compound, space group, system, method, V/N [A^3/atom], measured
Sn₂CuPt, #164, -, LDA, 18.6, -
Sc₄YN₅, #166, +1.6% biaxial strain in the (10-10) plane, PET-MAD-S 1.6 (machine-learned potential), 12.2, -
Cu₅Ag₃O₄, #8, +3% biaxial strain in the (001) plane, PBEsol, 14.2, -
MoRuCN, #187, -, PBEsol, 9.9, -
Al₃CuTi₂, #8, -0.75% biaxial strain in the (010) plane, r2SCAN, 15.0, -
TiPbO₂S, #38, -, SevenNet-l3i5 (machine-learned potential), 16.2, -
SnPb₂Se₃, #164, at 2 GPa, PBE, 28.2, -
SnSi₂Ge₃, #119, +0.75% biaxial strain in the (001) plane, LDA, 23.2, -
LiSr3SbO6, R-3c, -, revPBE, 14.9, -
rock-salt TiN, Fm-3m, -1% biaxial strain in the (001) plane, PBE, 9.4, unstrained TiN (Fm-3m): volume = 9.51 Å³/atom (diffraction)
MoWTe₄, #187, -, LDA, 23.8, -
CaCN₂ (calcium carbodiimide), #166, -, SevenNet-0 (machine-learned potential), 14.9, volume = 14.54 Å³/atom (diffraction)
Sc3Hf2N3O4, Immm, -, PBEsol, 12.8, -
Zn₃HgTe₄, #156, -1.5% biaxial strain in the (11-20) plane, PET-MAD-S 1.6 (machine-learned potential), 29.7, -
In7GaN8, P3m1, -, PET-OMAD-S (machine-learned potential), 15.0, -
SnGe, #186, -0.8% uniaxial strain along [11-20], GFN1-xTB (tight binding), 28.2, -